Within GGA-PBEsol, a (11-20) film of CoCu2Al (about 8 Å thick, with In for the outermost Al) is found to have an average nearest-neighbor distance of 2.410 Å, a z_max − z_min of the atomic positions of 7.806 Å and a distance from a substituted site to the nearest host atom in the film of 2.631 Å. Al₄As₅Ga₆P₃Sb₂ [No. 5] was studied in GGA-PBEsol, where its hole effective mass mh* harmonically averaged over directions equals 0.167 m0 and its energy of mixing ΔE_mix (reference states: Ga₃Al₂P₄Sb and Ga₃Al₂As₄Sb, both in space group Imm2) equals 3.842 meV per atom. A neutral Au antisite on the Si site (3-fold site) in Au₄Si₄Y₃ [No. 71] (supercell size: 33 atoms) was studied in BEEF-vdW, where its average DOS within approximately ±0.4 eV of the Fermi level equals 0.423 states/eV per atom. Within PET-OMat-S (machine-learned potential), a Pb atom occupying an Y lattice site in Cu₂O₂ScSe₂Y [No. 99] (1 out of 4) is found to have a substitution energy of 5.27 eV. W substituting for Ta (6-fold site) in ZrTa2 [P63/mmc] (1 in 24) was studied in TM, where its average DOS within approximately ±0.4 eV of the Fermi level equals 1.440 states/eV per atom. Within GGA-PBEsol, C14 Co₂Ta [No. 194] (remark: doubtful: it includes the strain energy of another functional's geometry) is found to have a formation energy of -0.24 eV atom⁻¹. Within DFT-LDA, the (100) surface of Ti2PtAl3 [Cmmm] (9.5 Å film) is found to have an electron work function of 4.24 eV. Within optB88-vdW, an Au atom occupying a Zn lattice site in ordered Mg₀.₂₅Zn₀.₇₅S [No. 215] (1 out of 12) is found to have a calculated largest gap near EF of 1.816 eV and a calculated energy gap between occupied and unoccupied states of 0.000 eV. As measured, Mg0.25Zn0.75S (alloy, P63mc) has a band gap of 3.95 eV (film, 300 K, optical transmission). Within GGA-PBEsol, a neutral Cu-site vacancy (4-fold site) in Cu₃Ga₄IrSr₂ [No. 115] (supercell size: 30 atoms) is found to have an average DOS within approximately ±0.4 eV of the Fermi level of 0.490 states/eV per atom. Within HSE, As substituting for Si (6-fold site) in Zr2Ni12Si7 [P-3] (1 in 14) is found to have a substitution energy of 0.45 eV. Within HSE06+D3, a sheet of Ga4Se3S [Pmc21] (2 layers) (remark: doubtful) is found to have an electron affinity (EA) of 3.63 eV. O₃W [No. 9] was studied in GGA-PBEsol, where its Hill-averaged shear modulus GH equals 40.30 GPa, its E_VRH equals 99.66 GPa, its Poisson's ratio νH in the Hill approximation equals 0.237, its speed of sound (longitudinal, polycrystalline) equals 4.108 km s⁻¹, its vt (polycrystal) equals 2.413 km s⁻¹ and its Debye temperature from elastic constants equals 331.1 K. Experiment gives O3W (phase not stated) a Debye temperature of 380 K (1 to 55 K, calorimetric, heat capacity). A neutral Mo-site vacancy (site 2 of 2) in IrMo₂Rh [No. 25] (32-site supercell, all Δμ = 0 relative to the elemental phases) was studied in HSE (remark: doubtful: it includes the strain energy of another functional's geometry), where its E_f equals 3.49 eV. Within optB88-vdW, B substituting for Li in ferroelectric LiTaO3 [R3c] (1 in 8) (remark: doubtful: it includes the strain energy of another functional's geometry) is found to have a substitution energy of 4.07 eV. Within TASK, Ca₅Ge₃O [No. 69] is found to have an average DOS within approximately ±0.4 eV of the Fermi level of 0.516 states/eV per atom. A (100)-oriented film of Au₂InNi (~8 Å thick ({110} of the parent tetragonal lattice), outermost In replaced by Ag) was studied in vdW-DF-C09 (remark: doubtful), where its average DOS within approximately ±0.2 eV of the Fermi level equals 0.528 states/eV per atom. Within HSE, the (10-11) surface of MgHfO3 [R-3] (8.7 Å film) is found to have a calculated band gap Eg of 5.11 eV. Within HSE, a Pb atom occupying an Al lattice site (next to 7 Al, 3 Ir and 1 Ti) in Al₈Ir₂Ti [No. 71] (with 2.5% lead) (remark: doubtful: the average over energy may be far from the value at the Fermi level itself, and can even change the other way) is found to have an average DOS within approximately ±0.4 eV of the Fermi level of 0.227 states/eV per atom. Within GGA-PBEsol, the (110) surface of ScNi5Al4 [P4/mmm] (6.1 Å film) is found to have an electron work function of 4.42 eV. AsAu₂Ca₂Sb(11-20) surface [No. 156] (4.5 Å slab) was studied in r²SCAN, where its calculated band gap Eg equals 0.77 eV. NbO₆ScSr₂(010) surface [No. 14] (8.5 Å slab) was studied in optPBE-vdW (remark: doubtful: it includes the strain energy of another functional's geometry), where its surface energy γ equals 1.34 J m-2. A neutral Ag-site vacancy in AgCu₂SbTe₄ [No. 121] (40-site supercell, all Δμ = 0 relative to the elemental phases) was studied in HSE (remark: doubtful: it includes the strain energy of another functional's geometry), where its E_f equals 0.89 eV. Within GGA-PBEsol, Ba₂Zn(110) surface [No. 139] (8.6 Å slab) is found to have an electron work function of 2.57 eV. Within r²SCAN+SOC, InLa₆Zn(100) surface [No. 139] (13.2 Å slab) is found to have an average DOS within approximately ±0.2 eV of the Fermi level of 1.158 states/eV per atom.